Simulation summary

Q: What does GFN1-xTB (tight binding) give for a neutral Ir interstitial in fcc Ir [Fm-3m] (27-atom cell, from the pure elements)?
A: The E_f is 4.9 eV.

Task: estimate the PBE result for the (001) surface of cobalt copper telluride (CoCuTe4) [P2_1/c] (thickness t = 9.5 Å).
Answer: WF 4.5 eV

Task: estimate the r2SCAN result for Al_Si in platinum palladium silicide (PtPdSi) [I-4m2] (site fraction 1/8).
Answer: electronic DOS in a window of about ±0.4 eV centered on the Fermi energy 0.358 states/eV per atom

Task: estimate the PBEsol result for the (110) surface of chalcopyrite TlCuSe2 (thickness t = 6.2 Å).
Answer: electron affinity (EA) 4.8 eV

Q: What does LDA give for the (11-20) surface of PdNi [R-3m] (8.1 Å film)?
A: The electronic DOS in a window of about ±0.2 eV centered on the Fermi energy is 1.880 states/eV per atom, the spin polarisation of the electronic states near the Fermi level is -70.73 % and the maximum local spin moment is 0.901 μB.

Task: estimate the PBE result for Cu2OSe [P-4m2] (-1.6% biaxial strain in the (001) plane, indexed on the ordered cell).
Answer: electronic DOS in a window of about ±0.4 eV centered on the Fermi energy 0.414 states/eV per atom

Task: estimate the SevenNet-l3i5 (machine-learned potential) result for rubidium magnesium lutetium antimonide (RbMg4LuSb4) [P2/m].
Answer: average volume per atom 30 Å³ per atom

Q: What does HSE06@PBE give for V_Se⁰ (site 5 of 5) in MoW3S3Se5 [P3m1] (calculated in a cell of 36 atoms) (remark: doubtful)?
A: The calculated largest spacing between adjacent energy levels near the Fermi level is 0.652 eV.

Task: estimate the PBE result for Al_i⁰ in indium aluminum oxide (InAlO3) [R3m] (calculated in a cell of 35 atoms).
Answer: maximum displacement of a host atom from its unrelaxed position 1.150 Å

Task: estimate the MACE-MPA-0 (machine-learned potential) result for Pt_Zn in zinc carbide (Zn2C) [Pnnm] (site fraction 1/16).
Answer: ΔE_sub -0.4 eV

Task: estimate the r²SCAN+D3(BJ) result for CdSiS3 [P3m1].
Answer: DOS at EF 0.298 states/eV per atom

Task: estimate the revPBE result for tantalum vanadium boride (TaVB4) [Immm].
Answer: electronic DOS in a window of about ±0.4 eV centered on the Fermi energy 0.388 states/eV per atom

Task: estimate the PET-OMat-S+D3(BJ) (machine-learned potential) result for Al6P2As3Sb [Cm].
Answer: ΔEf -0.4 eV per atom

Q: What does MACE-MPA-0 (machine-learned potential) give for the (100) surface of cassiterite (SnO2) (thickness t = 7.2 Å)?
A: The surface formation energy is 1.1 J m⁻².

Q: What does PBEsol give for scandium indium oxide (ScIn3O6) [Pc] (remark: doubtful: it includes the strain energy of another functional's geometry)?
A: The ΔEf is -2.1 eV per atom.

Q: What does r2SCAN give for titanium silicide (TiSi) [Cmmm]?
A: The electronic DOS in a window of about ±0.4 eV centered on the Fermi energy is 0.558 states/eV per atom.

Task: estimate the HSE06 result for SiGe7 [Cmm2] (-1% biaxial strain in the (110) plane).
Answer: calculated largest spacing between adjacent energy levels near the Fermi level 0.767 eV and calculated occupied-unoccupied gap 0.767 eV

Q: What does BLYP give for As_S (site 1 of 2) in Cd3SSe2 [Cm] (site fraction 1/6) (remark: doubtful: the moment doesn't fit the electron count, so bands are partly filled on this k-mesh)?
A: The total spin moment per cell is 0.756 μB and the maximum local spin moment is 0.349 μB.

Q: What does revPBE+D3(BJ) give for the (111) surface of Au (thickness t = 7.1 Å)?
A: The calculated band-gap energy is 0.0 eV.
When bulk Au (Fm-3m) is measured, the band gap is 0 eV (a metal, no gap).

Task: estimate the PBEsol result for GeO2 [P6_3/mmc].
Answer: ρ 2.779 g cm⁻³, mean NN distance 1.719 Å, lattice parameter along the a axis 5.614 Å, lattice constant c 9.164 Å and avg. distance from Ge to its 4 NNs 1.719 Å
When GeO2 (phase not stated) is measured, the density is 4.25 g/cm³.

Task: estimate the PBEsol result for the (100) surface of YNiSi3 [Cmmm] (3.9 Å film).
Answer: mean NN distance 2.398 Å, z_max − z_min of the slab's atomic positions 2.170 Å and shortest interatomic contact 2.236 Å

Q: What does MACE-MPA-0 (machine-learned potential) give for S_N (next to 3 Sn) in Sn3Ge3N8 [P-6] (site fraction 1/16)?
A: The ΔE_sub is 0.1 eV.

Task: estimate the PBE+D3(BJ) result for Bi substituting for W (next to 3 S and 3 Te) in WMoS3Te [P3m1] (1 in 6).
Answer: calculated occupied-unoccupied gap 0.000 eV

Q: What does PBEsol give for a neutral Zn vacancy (site 2 of 2) in MgZn2O3 [C2/m] (24-atom cell, from the pure elements)?
A: The E_f is 4.3 eV.

Task: estimate the LDA result for the (001) surface of β-ZrSi (thickness t = 13.1 Å).
Answer: electronic DOS in a window of about ±0.2 eV centered on the Fermi energy 0.351 states/eV per atom

Q: What does PET-OMAD-S (machine-learned potential) give for the (10-10) surface of hcp Fe [P6_3/mmc] (thickness t = 17.0 Å)?
A: The surface formation energy is 3.3 J m⁻².
Experimentally, Fe (phase not stated) has a mean surface energy of 1.95 J/m² (solid-vapor surface).

Task: estimate the PBEsol result for the (001) surface of rock-salt LiCl [Fm-3m] (7.7 Å film).
Answer: electron affinity (EA) 1.2 eV

Task: estimate the r²SCAN+rVV10 result for the (010) surface of platinum nickel germanide (PtNiGe2) [P2_1/m] (thickness t = 3.6 Å) (remark: doubtful: it includes the strain energy of another functional's geometry).
Answer: surface formation energy 1.3 J m⁻²

Q: What does PBE give for the (11-20) surface of Ti4SiPd [P-6m2] (4.5 Å film)?
A: The surface formation energy is 1.8 J m⁻².

Q: What does r²SCAN+D3(BJ) give for Ge_Sb in lanthanum antimonide (La2Sb) [I4/mmm] (25% Ge-doped, under +1.6% (001) epitaxial strain)?
A: The electronic DOS in a window of about ±0.4 eV centered on the Fermi energy is 1.058 states/eV per atom.

Q: What does PBEsol give for V_N⁰ in w-BN (calculated in a cell of 36 atoms)?
A: The total spin moment per cell is 0.969 μB and the maximum local spin moment is 0.154 μB.

Task: estimate the r2SCAN result for the (110) surface of MgAgAs-type NiLuSb (thickness t = 10.9 Å) (remark: doubtful: it includes the strain energy of another functional's geometry).
Answer: surface formation energy 1.5 J m⁻²